Calculated properties

We ran PET-OMAD-S (machine-learned potential) on ordered InAs₀.₂Sb₀.₈ (space group P4/mmm, tetragonal) (remark: without LO-TO splitting) and found that its highest zone-center phonon is 128 cm⁻¹.

Experiment gives PbTe (Fm-3m) a shear modulus of 22 GPa (cubic, polycrystal, 293 K), a Young's modulus of 54.1 GPa (rock salt, ultrasonic sound velocity), a C11 of 107.95 GPa (single crystal, 303.2 K), a C12 of 7 GPa (single crystal, 300 K), a C44 of 13 GPa (rock salt, 300 K) and a Poisson's ratio of 0.28 (300 K, from measured sound speeds, ultrasonic pulse-echo). We ran GFN1-xTB (tight binding) on altaite (PbTe) and found that its shear modulus (Hill average) is 49.36 GPa, its Young's modulus (Hill average) is 126.6 GPa, its elastic constant C11 is 318.7 GPa, its elastic constant C12 is -13.90 GPa, its elastic constant C44 is 14.82 GPa and its Poisson's ratio (Hill average) is 0.282.

When ScSbSe₂Te (space group R3m, rhombohedral) is calculated with PBE+D2, the hole mass (harmonic mean over directions) is 0.562 m_e.

In experiments on LaCo2Si2 (I4/mmm), the volume is 16.27 Å³/atom (diffraction). When ThCr2Si2-type LaCo₂Si₂ (space group I4/mmm, tetragonal) is calculated with PBE, the volume is 16.1 Å³ per atom.

When Na₂SnMoO₆ (space group R3̄, rhombohedral) is calculated with PBE, the hole mass (harmonic mean over directions) is 3.411 m_e.

We ran r2SCAN+rVV10 on SrAl₂TiO₆ (space group P4/mmm, tetragonal) (in the SrAl₂ZrO₆ lattice) and found that its electron effective mass is 0.99 electron masses.

We ran PBEsol on NaPF₆ (space group Fm3̄m, cubic) and found that its lowest optical phonon at the zone centre (negative if imaginary) is -30.50 cm⁻¹, its mean electronic relative permittivity is 1.672, its long-wavelength refractive index (mean over directions) is 1.293 and its birefringence (extraordinary less ordinary index) is 0.000.

When ZrMo2N3 (space group P6322) is calculated with PET-OMat-S (machine-learned potential), the formation energy is -0.79 eV per atom.

When WSeTe (space group P6₃mc, hexagonal) is calculated with LAK (remark: doubtful: it includes the strain energy of another functional's geometry), the formation energy is -0.15 eV per atom.

Experimentally, HfN (Fm-3m) has a plasma energy of 8.01 eV (film, 295 K, Drude-Lorentz fit to published optical spectra). We ran PBE on rocksalt HfN (space group Fm3̄m, cubic) (under an applied pressure of 1.5 GPa) and found that its density of states within about 0.2 eV of the Fermi level is 0.311 states/eV per atom, its mean Fermi velocity is 10.71 10⁵ m/s, its Drude plasma energy (mean over directions) is 9.143 eV and its resistivity times mean free path, ρλ (mean over directions) is 6.616 10⁻¹⁶ Ω m².

We ran PBEsol on Sc2PbSnO6 (space group R3) (remark: without LO-TO splitting) and found that its highest zone-center phonon is 654 cm⁻¹.

When Ti₃V₂CN₄ (space group R3̄m, rhombohedral) (+1.2% strain applied along the [112̄0] axis) is calculated with MACE-MPA-0 (machine-learned potential), the energy relative to the unstrained cell is 1.162 meV/atom and the uniaxial stress, positive in tension is 3.316 GPa.

Measurements on Fe (Im-3m) find a saturation moment per atom of 2.2 μB (bcc). When bcc Fe is calculated with PBE, the magnetic moment is 2.19 μB per atom.

In experiments on unstrained YOF (R-3m), the band gap is 7.2 eV (powder). When trigonal YOF (ε_biax = +2.4% in the (0001) plane) is calculated with HSE06@PBE, the theoretical smallest direct gap is 6.724 eV.

We ran HSE06 on a 2D form of InB₂N₃ (ε_yy = +3%, other strain components zero, y in-plane and ⊥ shortest lattice vector) and found that its theoretical smallest direct gap is 4.267 eV.

Measurements on PdFe (CuAu (L1_0) type, ordered, P4/mmm) find an ordered moment of 2.9 μB (for Fe, extrapolated to 0 K, neutron diffraction and magnetization). We ran r2SCAN+rVV10 on PdFe (space group R3̄m, rhombohedral) and found that its density of states within about 0.2 eV of the Fermi level is 0.849 states/eV per atom, its mean Fermi velocity is 3.954 10⁵ m/s, its spin polarisation near the Fermi level is -68.65 % and its largest spin moment on one atom is 3.157 μB.

We ran LDA on InAlO3 (space group Cm) (-3% biaxial strain in the (001) plane, other dimensions held) and found that its energy relative to the unstrained cell is 15.95 meV/atom and its mean in-plane stress, positive in tension is -7.245 GPa.

When vacancy-ordered double perovskite Cs₂SnCl₆ (uniaxial strain ∥ [001]: +2.4%, transverse dimensions constant) is calculated with LDA (remark: doubtful), the hole mass (harmonic mean over directions) is 1.346 m_e.

We ran r2SCAN on NiGe₂ (space group Cmce, orthorhombic) (ε_biax = +1% in the (001) plane) and found that its density of states within about 0.4 eV of the Fermi level is 0.361 states/eV per atom and its mean in-plane stress, positive in tension is 2.353 GPa.

We ran r2SCAN+rVV10 on NbTe2 (space group P63/mmc) and found that its lowest optical phonon at the zone centre (negative if imaginary) is 24.30 cm⁻¹.

We ran TPSS on Zn4S2SeTe (space group Pmm2) (-3% biaxial strain in the (010) plane) (remark: doubtful) and found that its hole mass (harmonic mean over directions) is 0.308 m_e.

When Ta₃Ru₂ (space group P4/mmm, tetragonal) (+1% biaxial strain parallel to (100), zero out-of-plane strain) is calculated with PBEsol, the mean distance to the nearest neighbour is 2.754 Å, the shortest distance from Ru to its first shell of neighbours is 2.729 Å and the longest distance from Ru to its first shell of neighbours is 3.308 Å.

Experimentally, unstrained BiFeO3 (R3c) has a volume of 12.46 Å³/atom (298 K, diffraction). When tetragonal BiFeO₃ (ε_biax = +0.8% in the (001) plane) is calculated with rev-vdW-DF2, the volume is 13.2 Å³ per atom.

We ran PBE on LaAsTe₃ (space group P2₁/m, monoclinic) (+1.5% strain applied along the [100] axis) and found that its volume is 31.5 Å³ per atom.

We ran WC on K₂LiSb (space group Cmcm, orthorhombic) and found that its electron effective mass is 0.15 electron masses.

We ran WC on B2 MgAu (space group Pm-3m) and found that its density of states within about 0.2 eV of the Fermi level is 0.271 states/eV per atom, its mean Fermi velocity is 13.05 10⁵ m/s, its Drude plasma energy (mean over directions) is 8.834 eV and its resistivity times mean free path, ρλ (mean over directions) is 8.733 10⁻¹⁶ Ω m².

We ran PBE on cristobalite-type BPO₄ (ε_biax = -1% in the (001) plane) and found that its theoretical band gap is 7.29 eV.

We ran LDA on TiVP₂ (space group Imm2, orthorhombic) (ε_biax = +2.4% in the (010) plane) and found that its volume is 14.1 Å³ per atom.

We ran PBE on WMoCu3Al3 (space group Pmm2) and found that its lattice constant a is 3.700 Å, its lattice constant b is 3.702 Å, its lattice constant c is 8.228 Å, its density is 8.124 g/cm³, its mean distance to the nearest neighbour is 2.617 Å and its shortest distance from Al to its first shell of neighbours is 2.617 Å.

We ran r2SCAN+D3(BJ) on a 2D form of Sb₂SSeTe (isotropic in-plane strain of +1.5%) (remark: doubtful) and found that its electron affinity is 4.19 eV.

When Sn₂CSi (space group P3m1, trigonal) is calculated with PBEsol, the volume is 19.2 Å³ per atom.

When Bi₂Sb₄SeTe₈ (space group Cm, monoclinic) (ε_biax = +3% in the (100) plane) is calculated with r2SCAN+D3(BJ), the energy relative to the unstrained cell is 7.621 meV/atom and the mean in-plane stress, positive in tension is 1.152 GPa.